Simulation summary

ordered Zn0.75Cd0.25Se in P-43m; GGA-PBEsol; calculated largest spacing between adjacent energy levels near the Fermi level: 0.748 eV; calculated occupied-unoccupied gap: 0.748 eV [experimental value: Zn0.75Cd0.25Se (alloy, F-43m): band gap 2.46 eV (film, 15 K, photoluminescence)]
RuRhAgAl in F-43m, neutral Ru vacancy, 32-atom cell, from the pure elements; MACE-MPA-0 (machine-learned potential); E_f: -0.61 eV